Computed values

| Formula | Symmetry | Case | measured | Functional | Cell volume per atom [Å3/atom] |
|---|---|---|---|---|---|
| Ge4SnSe2Te3 | R3m | - | - | r²SCAN | 27.0 |
| CsKBi3 | Fmmm | - | - | r²SCAN | 46.2 |
| Hf3NbO8 | P-4m2 | -0.75% biaxial strain in the (001) plane | - | MS2 | 10.7 |
| MgCd3S3Se | Pmmm | +1.5% biaxial strain in the (100) plane | - | HSE06 | 20.8 |
| Cu2Se | Pn-3m | - | Cu2Se (F-43m): volume 16.60 Å³/atom (diffraction) | PBEsol | 22.9 |
| Ca3CdZn2N2As2 | Pm | - | - | r²SCAN | 18.9 |
| LuSe5 | Cmcm | at 3 GPa | - | r2SCAN+D3(BJ) | 24.4 |
| NbWHf2Te8 | Pmm2 | - | - | r2SCAN+rVV10 | 28.6 |
| PtIr3Al4 | Im-3m | - | - | HISS | 13.4 |
| InGeP | R3m | - | - | r²SCAN | 23.2 |
| ordered Mg0.5Cd0.5S | P-3m1 | - | - | HSE06 | 19.1 |
| Ba2IrAu | R3m | +2.4% biaxial strain in the (0001) plane | - | LDA | 35.1 |
| Pt7AuSn | Imm2 | - | - | MACE-MPA-0 (machine-learned potential) | 16.4 |
| Ti4Co2AgIn4 | P2/m | - | - | r²SCAN | 17.6 |
| MgGa2SiN4 | Pmm2 | - | - | LDA | 10.9 |
| Sn3Pt2Se10 | P-3m1 | +1% biaxial strain in the (0001) plane | - | r2SCAN+D3(BJ) | 24.2 |
| Pt2Al | Pnma | +1% biaxial strain in the (100) plane | - | MEAM (force field) | 14.6 |
| BiMoN3 | Ama2 | - | - | HSE06 | 15.4 |
| EuZnIn | Imm2 | - | - | r²SCAN | 25.1 |
| Ti2WAl2 | C2/m | +2.4% biaxial strain in the (001) plane | - | PET-OMat-S (machine-learned potential) | 16.6 |
| InBi | P-6m2 | +2% uniaxial strain along [0001] | unstrained InBi (P4/nmm): volume 29.88 Å³/atom (diffraction) | r²SCAN | 30.1 |
| InSiTe3 | P-31m | - | - | HSE06+D3 | 31.4 |
| La3TiAl2O9 | P-3m1 | - | - | PBEsol | 11.2 |
| Nb6FeRh | Pm-3 | - | - | LDA | 15.9 |